r2SCAN+rVV10 gives half-Heusler TiPdSn [F-43m] a magnetization M of 0.0 μB per atom.
r2SCAN meta-GGA gives Al2Fe3Si4 [Cmcm, No. 63] a magnetization M of 0.0 μB per atom.
Boltzmann equation in the hybrid HSE06, with Sr's mass set to 300 gives V4SrO9 [P4/n, No. 85] (temperature: 300, mass of: Sr, mass: 300.0) (remark: without scattering by spins) an orientationally averaged κph at T = 300 K from the BTE with HSE06 force constants and an artificial mass for one element of 4.14 W/m-K, a largest eigenvalue of the κl tensor at 300 K (Peierls–Boltzmann equation, HSE06, mass of one species rescaled) of 5.06 W/m-K, a lattice thermal conductivity along the least conductive direction at 300 K (BTE, HSE06, atomic mass of one element changed) of 2.30 W/m-K, a ratio of maximum to minimum directional lattice thermal conductivity at 300 K from the Boltzmann transport equation with HSE06 and a modified atomic mass for one element of 2.20, an average isotopically pure lattice thermal conductivity at 300 K (BTE, HSE06, atomic mass of one element changed) of 4.20 W/m-K and an a-axis phonon thermal conductivity κph at T = 300 K from HSE06 Boltzmann transport with one element's mass artificially changed of 5.06 W/m-K.
r2SCAN meta-GGA predicts that NpSr3O6 [R-3, No. 148] has a K0 of 92 GPa.
r2SCAN meta-GGA predicts that purple bronze Mo6TlO17 has a shear modulus of elasticity of 40 GPa and a Young's modulus of elasticity of 100 GPa.
r2SCAN+rVV10 gives the (01-15) surface of Ge2Te3 [R-3m] a surface energy γ of 0.3 J/m^2.
HSE06 hybrid DFT predicts that ordered CuAlTe0.5Se1.5 [C2, No. 5] has a theoretical minimum direct energy gap of 2.09 eV.
r2SCAN meta-GGA gives Ni8Co4Fe [I4/m, No. 87] a K0 of 218 GPa.
HSE06 hybrid DFT gives Au3K2RbP2 [R-3m, No. 166] a theoretical band gap of 1.7 eV.
Boltzmann equation in r2SCAN predicts that In2HgO4 [Fd-3m, No. 227] has a ratio of coherence conductivity κc to total lattice thermal conductivity κL at 300 K (BTE with the r2SCAN functional) of 10.26 %, a ratio of κL in the most conductive direction to that in the least conductive at 300 K (Boltzmann transport, r²SCAN) of 1.00, a lattice thermal conductivity along the least conductive direction at 300 K (BTE, r2SCAN) of 4.29 W/m-K, a r2SCAN Boltzmann-equation mean phonon linewidth relative to frequency at 300 K of 2.31 % and an average κL (r2SCAN, 300 K) of 4.29 W/m-K.
HSE06 hybrid DFT gives ZrGd2O5 [P2_1/c, No. 14] (remark: the magnetic order is undecided) a largest atom-resolved magnetic moment of 6.85 Bohr magnetons, a magnetisation μ0M of 0.00 T and an E(lowest non-FM order) − E(FM) of -1 meV per magnetic atom.
r2SCAN+U predicts that magnesiochromite (magnesium chromite) has an average volume per atom of 10 Å³/atom. Experiment gives it a volume of 10.33 Å³/atom (diffraction).
r2SCAN meta-GGA predicts that Zn2Sr3P4 [C2/m, No. 12] (remark: without scattering by electrons) has an aa component of the lattice thermal conductivity tensor at 300 K (BTE with r2SCAN force constants) of 3.10 W/m-K, a κL along b at 300 K (r2SCAN, phonon BTE) of 3.96 W/m-K, a κL,c(300 K) from DFT (r2SCAN) + phonon BTE of 2.78 W/m-K, an isotropic average of the lattice thermal conductivity tensor at 300 K without isotopic disorder (phonon Boltzmann equation, r2SCAN meta-GGA) of 3.34 W/m-K and a largest principal value of the r2SCAN BTE lattice thermal conductivity tensor at 300 K of 3.96 W/m-K.
r2SCAN+DMFT at 600 K with no U on the anions predicts that Mn3V2O8 [Cmce] has an optical absorption edge of the insulator at α = 5 μm⁻¹ from dynamical mean-field theory of 2.1 eV, a DMFT solar absorptance of a 200 nm film of 32 %, an absorption coefficient at a wavelength of 633 nm from dynamical mean-field theory of 0.0 per μm, a R(633 nm) from DMFT of 22 % and a paramagnetic-phase gap from DMFT optics of 2.0 eV.
DFT (PBEsol) gives MnU (3 1 1) [Fd-3m, No. 227] a surface energy γ of 2.4 J/m^2.
r2SCAN+rVV10 predicts that Zr2Mg (10-11) [R-3m, No. 166] has a surface energy γ of 1.6 J/m^2.
HSEsol predicts that NbCuO3 [C2/m, No. 12] has a formation energy of -2.1 eV atom⁻¹.
r2SCAN meta-GGA predicts that MnCaTe2 [P-4m2, No. 115] has a formation energy of -1.1 eV atom⁻¹.
r2SCAN meta-GGA gives SnZnCu2SeS3 [Cm, No. 8] a largest principal value of the r2SCAN BTE lattice thermal conductivity tensor at 300 K of 8.84 W/m-K.
r2SCAN meta-GGA gives TiOSe [P2_13, No. 198] an average volume per atom of 14 Å³/atom.
r2SCAN meta-GGA gives MnBaTeO6 [P-31c, No. 163] an average volume per atom of 15 Å³/atom.
r2SCAN meta-GGA gives V2Tb2O7 [Fd-3m, No. 227] a formation energy of -3.3 eV atom⁻¹.
Boltzmann equation in r2SCAN gives In2Ir4EuGe4 [I-42m, No. 121] a ratio of coherence conductivity κc to total lattice thermal conductivity κL at 300 K (BTE with the r2SCAN functional) of 4.71 % and an average frequency-normalised phonon broadening at 300 K at the r2SCAN level of 1.8 %.
r2SCAN meta-GGA gives YLaO2 (11-23) [R-3m, No. 166] a surface energy γ of 0.8 J/m^2.